Computed values

## cubic VFeNiGe [No. 216]
LDA results
magnetic moment per atom: 0.20 Bohr magnetons per atom

## trigonal FeAl2F9 [No. 164], (0001) plane strained biaxially by -1%
PBE results
cell parameter a: 5.236 Å
c-axis lattice parameter: 6.576 Å
volumetric mass density: 2.986 g/cm³
mean nearest-neighbour distance: 1.836 Å
smallest first-neighbour distance of iron: 1.947 Å
maximum first-shell bond length around iron: 1.947 Å

## orthorhombic Pb2SnTiO6 [No. 44]
LAK results
formation energy per atom: -2.21 eV atom⁻¹

## Ge2TeSe, two-dimensional structure
rSCAN results
theoretical E_gap: 0.93 eV

## titanium mononitride (TiN)
PBE results
mean atomic volume: 9.6 A^3/atom
measured: volume = 9.49 Å³/atom (diffraction)

## tetragonal CsKCdSe2 [No. 115]
PBEsol results
wavenumber of the lowest-lying optical phonon at the Brillouin zone centre (negative if imaginary): 50.28 1/cm

## PbSb2O6-type strontium metaantimonate, ε_[0001] = -3%, uniaxial
PBEsol results
cell parameter a: 5.331 Å
c-axis lattice parameter: 5.218 Å
volumetric mass density: 5.523 g/cm³
mean nearest-neighbour distance: 2.062 Å
smallest first-neighbour distance of oxygen: 2.006 Å
maximum first-shell bond length around oxygen: 2.006 Å
measured: unstrained SrSb2O6 (P-31m): a = 5.272, c = 5.366 Å (294 K, diffraction)

## monoclinic HfTi2N3 [No. 12], (001) plane strained biaxially by -1.5%
PBEsol results
cell parameter a: 13.10 Å
b: 3.012 Å
c-axis lattice parameter: 6.142 Å
volumetric mass density: 8.878 g/cm³
mean nearest-neighbour distance: 2.090 Å
smallest first-neighbour distance of titanium: 2.034 Å

## Fe3Co2Pt [P-3m1]
EAM (force field) results
wavenumber of the lowest-lying optical phonon at the Brillouin zone centre (negative if imaginary): 121.0 1/cm

## cubic Cs2PbSnBr6 [No. 225], +1.6% [001] uniaxial strain, lateral dimensions fixed
LDA results
reciprocal of the direction-averaged inverse hole effective mass: 0.062 m₀
elastic strain energy: 1.915 meV atom⁻¹
stress along the uniaxial loading direction (positive for tension): 0.970 GPa

## orthorhombic HfSnO4 [No. 65]
PBEsol results
cell parameter a: 6.778 Å
b: 6.830 Å
c-axis lattice parameter: 3.197 Å
volumetric mass density: 8.105 g/cm³
mean nearest-neighbour distance: 2.074 Å

## fcc cobalt metal
LDA results
mean atomic volume: 10.0 A^3/atom
measured: volume = 11.13 Å³/atom (291 K, diffraction)

## Ni2SeTe, two-dimensional structure
optB88-vdW results
electronic density of states near the Fermi level (within about 0.2 eV): 1.034 states/eV per atom

## monoclinic HgMnS2 [No. 8]
PBE results
largest atomic spin magnetic moment: 3.981 μ_B

## InGaSeTe, two-dimensional structure, in-plane strain: +1.2%, biaxial
PBEsol results
mean nearest-neighbour distance: 2.630 Å
geometric thickness (center to center of the outermost atoms): 5.155 Å
smallest first-neighbour distance of indium: 2.605 Å
maximum first-shell bond length around indium: 2.788 Å

## trigonal Rb4TiPtBr12 [No. 164]
CHGNet 0.3.0+D3(BJ) (machine-learned potential) results
mean atomic volume: 30.6 A^3/atom

## VFe2Co [P4/mmm], -1.5% uniaxial strain along [100]
rev-vdW-DF2 results
remark: doubtful
theoretical E_gap: 0.00 eV

## monoclinic PdNi3Ag2Sn2 [No. 6]
LDA results
remark: doubtful: it includes the strain energy of another functional's geometry
formation energy per atom: -0.06 eV atom⁻¹

## orthorhombic AgTe [No. 62]
PET-OMAD-S+D3(BJ) (machine-learned potential) results
remark: doubtful: it relaxed to a cell whose proportions differ from the given one's by over 8%
mean atomic volume: 23.0 A^3/atom
measured: volume = 25.74 Å³/atom (diffraction)

## spinel ZnGa2O4 [Fd-3m]
HSE06@PBE results
theoretical E_gap: 3.96 eV

## orthorhombic In3AlSb3As [No. 47]
PBEsol results
electronic density of states near the Fermi level (within about 0.2 eV): 0.507 states/eV per atom

## trigonal MgCd2ZnO4 [No. 156]
AM05 results
remark: doubtful: it includes the strain energy of another functional's geometry
formation energy per atom: -1.48 eV atom⁻¹

## ScBO3 [R-3c], on the lattice of AlBO3
PBEsol+U results
reciprocal of the direction-averaged inverse hole effective mass: 1.276 m₀

## orthorhombic Fe9Pt2Ge [No. 65], ε_[100] = -1%, uniaxial
PET-OMat-S (machine-learned potential) results
mean atomic volume: 12.7 A^3/atom

## monoclinic SiGe5N8 [No. 6], ε_[001] = +1.5%, uniaxial
PBEsol results
conduction-band effective mass: 0.29 m₀

## trigonal V3Ta3C4 [No. 164], external pressure of 5 GPa
PBEsol results
electronic density of states near the Fermi level (within about 0.2 eV): 0.599 states/eV per atom
DOS spin polarization near E_F: -0.13 %
largest atomic spin magnetic moment: 0.497 μ_B

## stannous oxide (SnO), two-dimensional structure
MS2 results
ionization energy: 5.76 eV

## monoclinic Ge4WZrO8 [No. 10]
PBEsol results
volumetric mass density: 5.988 g/cm³
mean nearest-neighbour distance: 1.954 Å
cell parameter a: 7.061 Å
b: 2.966 Å
c-axis lattice parameter: 9.183 Å
conventional unit cell angle β: 90.41 deg

## monoclinic In2AlN3 [No. 15]
LAK results
theoretical E_g^dir: 2.062 eV

## half-Heusler IrMnSb, ε_[001] = -1.2%, uniaxial
revPBE results
electronic density of states near the Fermi level (within about 0.2 eV): 0.475 states/eV per atom
Fermi velocity averaged over the Fermi surface: 4.305 10⁵ m/s
DOS spin polarization near E_F: 45.92 %
largest atomic spin magnetic moment: 3.276 μ_B

## tetragonal TiAl2 [No. 141], external pressure of 4 GPa
PBE results
mean atomic volume: 15.4 A^3/atom
measured: TiAl2 (Cmmm) at ambient pressure: volume = 16.09 Å³/atom (diffraction)

## Bi3SbTe6, two-dimensional structure, in-plane strain: -3%, biaxial
PBEsol results
ionization energy: 4.93 eV